{"formula": "NaSrSb", "sg": "P63/mmc, no. 194", "xc": "HSE12", "calculated energy band gap [eV]": 0.5}
{"formula": "SiGe", "sg": "P-4m2, no. 115", "case": "+0.5% biaxial strain in the (100) plane", "xc": "B3LYP", "calculated energy band gap [eV]": 1.6, "observed": "Si0.5Ge0.5 (alloy, amorphous): optical gap 1.45 eV (film, hydrogenated a-Si,Ge:H, about 50 at.% Ge, glow discharge, Tauc plot)"}
{"formula": "BiSb3P4S4", "sg": "P1", "xc": "vdW-DF2", "calculated energy band gap [eV]": 0.9}
{"formula": "NaO2Br", "sg": "C2/c", "case": "on the lattice of NaO2Cl", "xc": "DSH", "calculated energy band gap [eV]": 4.8}
{"formula": "Sc6WO12", "sg": "R-3, no. 148", "xc": "PBEsol", "calculated energy band gap [eV]": 3.2}
{"formula": "GaBr2I", "sg": "P63/mmc, no. 194", "xc": "TASK", "calculated energy band gap [eV]": 1.6}
{"formula": "Sc2TaNbN4O2", "sg": "Pm, no. 6", "xc": "r2SCAN", "calculated energy band gap [eV]": 2.5}
{"formula": "beta-tungsten monoboride", "sg": "Cmcm, no. 63", "case": "-1.2% biaxial strain in the (001) plane", "xc": "HSE03", "calculated energy band gap [eV]": 0.0, "observed": "unstrained WB (β, orthorhombic Bf CrB-type, Cmcm): band gap 0 eV (metallic, no gap)"}
{"formula": "Ba2ZrO2Se2", "sg": "I4/mmm, no. 139", "case": "on the lattice of Sr2ZrO2Se2", "xc": "HSE06", "calculated energy band gap [eV]": 2.4}
{"formula": "Co5PdAl6", "sg": "Cmmm, no. 65", "case": "+1.5% uniaxial strain along [010], other dimensions held", "xc": "r2SCAN", "calculated energy band gap [eV]": 0.0}
{"formula": "Sm3S4", "sg": "I-43d, no. 220", "xc": "HSE06", "calculated energy band gap [eV]": 0.0}
{"formula": "SrPbTeO6", "sg": "P312, no. 149", "xc": "QSGW", "calculated energy band gap [eV]": 4.9}
{"formula": "CFN", "sg": "Imm2, no. 44", "case": "at 3 GPa", "xc": "HSE06+D3", "calculated energy band gap [eV]": 7.4}
{"formula": "copper indium ditelluride (CuInTe2)", "sg": "I-42d, no. 122", "case": "-1.5% uniaxial strain along [001]", "xc": "r2SCAN0", "calculated energy band gap [eV]": 1.9, "observed": "unstrained CuInTe2 (I-42d): band gap 0.95 eV"}
{"formula": "IrSbTe", "sg": "P21/c, no. 14", "xc": "HSE06", "calculated energy band gap [eV]": 0.4}
{"formula": "Mg5Ir6Al", "sg": "Immm, no. 71", "xc": "r2SCAN", "calculated energy band gap [eV]": 0.0}
{"formula": "Ti3S4Te2", "sg": "C2/m", "xc": "HSE06+D3(BJ)", "calculated energy band gap [eV]": 0.0}
{"formula": "LaAlCl6", "sg": "C2, no. 5", "case": "on the lattice of YAlCl6", "xc": "PBEsol", "calculated energy band gap [eV]": 4.3}
{"formula": "AgAlSe2O8", "sg": "C2/m, no. 12", "xc": "sX-LDA", "calculated energy band gap [eV]": 4.4}
{"formula": "CaTa2O6", "sg": "C2/m", "xc": "HSE06", "calculated energy band gap [eV]": 5.8, "observed": "CaTa2O6 (phase not stated): band gap 4.0 eV"}
{"formula": "A-type lanthanum(III) oxide", "case": "+5.4% shear strain between [11-20] and [1-100]", "xc": "r2SCAN", "calculated energy band gap [eV]": 4.2, "observed": "unstrained La2O3 (P-3m1): band gap 6.0 eV (indirect, approximate)"}
{"formula": "Sc2Hf2Pd9Pt3", "sg": "Fmm2, no. 42", "xc": "PBEsol", "calculated energy band gap [eV]": 0.0}
{"formula": "TiB12", "sg": "Fm-3m, no. 225", "xc": "PBEsol", "calculated energy band gap [eV]": 0.0}
{"formula": "tetragonal lead tetroxide", "case": "-2% biaxial strain in the (100) plane", "xc": "HSE06", "calculated energy band gap [eV]": 2.2, "observed": "unstrained Pb3O4 (red lead, P42/mbc): band gap 2.25 eV"}